## Yb3PbO (Pm-3m)
r2SCAN+rVV10 results
net spin moment: 0.0 μ_B/atom

## Cd4MnSe5 (I-4)
r2SCAN+rVV10 results
calculated band-gap energy: 1.2 eV

## trirutile V2WO6
GGA-PBE results
maximum local magnetic moment: 1.19 Bohr magnetons
spontaneous magnetization: 0.00 T
abs(P(EF)): 0.0 %
energy by which FM order is favored over the best competing order: -27 meV per magnetic atom
experimental value: ordered moment = 0.9 μB (for V, neutron powder diffraction)

## SiOTe (R-3)
GGA-PBE results
ρ_calc: 3.17 g/cm^3
energy relative to the most stable decomposition products: 116 meV per atom
cohesive energy (E_coh): 4.67 eV/atom

## MnFeScO4 (Imma)
HSE results
formation energy per atom: -2.5 eV/atom

## CsTaBr6 (R-3)
GGA-PBE results
calculated band-gap energy: 2.1 eV

## CsHSO4 (P1)
r²SCAN results
ρ_calc: 3.35 g/cm^3
cohesive energy (E_coh): 4.14 eV/atom
experimental value: CsHSO4 (P21/c): density = 3.352 g/cm³ (289 K)

## AuBS2 (Ibam)
HSEsol results
net spin moment: 0.0 μ_B/atom

## MoReCl7 (P21/c)
r2SCAN+U+rVV10 results
net spin moment: 0.7 μ_B/atom

## Ba2LaIrO6 (R-3)
r²SCAN results
atomic volume: 16 Å^3/atom

## CaMgZnN2 (P2/m)
HSE results
calculated band-gap energy: 2.5 eV
experimental value: CaMgZnN2 (alloy, P-3m1): band gap = 2.45 eV (300 K, band-to-band photoluminescence peak)

## CaMgCu2As2 (P21/m)
HSE06 with spin-orbit coupling results
calculated band-gap energy: 0.2 eV

## ThTiGeO6 (Cm)
r²SCAN results
formation energy per atom: -3.1 eV/atom

## ScI3 (R-3)
r2SCAN+rVV10 results
formation energy per atom: -1.4 eV/atom
experimental value: formation enthalpy = -552 kJ/mol, or -1.43 eV/atom (FeCl3 type, 298 K)

## Ti3In (Pm-3m)
r²SCAN results
ρ_calc: 5.74 g/cm^3
cohesive energy (E_coh): 4.31 eV/atom
DOS at EF: 0.58 per eV per atom

## LiAs5O12 (P-31m)
HSE results
atomic volume: 10 Å^3/atom

## Ti6InAlN2 (Fm-3m)
r²SCAN results
ρ_calc: 5.32 g/cm^3
cohesive energy (E_coh): 5.36 eV/atom
DOS at EF: 0.87 per eV per atom

## Sr3CeS7 (Imm2)
r2SCAN+rVV10 results
atomic volume: 25 Å^3/atom

## BaSn (Cmcm)
r2SCAN+rVV10 results
formation energy per atom: -0.9 eV/atom

## Cu2AlBS4 (I-42m)
r2SCAN+rVV10 results
net spin moment: 0.0 μ_B/atom

## TiSi5O12 (I222)
r²SCAN results
ρ_calc: 2.38 g/cm^3
cohesive energy (E_coh): 6.47 eV/atom

## YWN3 (Pna21)
r²SCAN results
formation energy per atom: -1.2 eV/atom

## Lu4O5F2 (R-3m)
HSE results
net spin moment: 0.0 μ_B/atom

## Co3Fe3O8 (Cm)
r²SCAN results
atomic volume: 10 Å^3/atom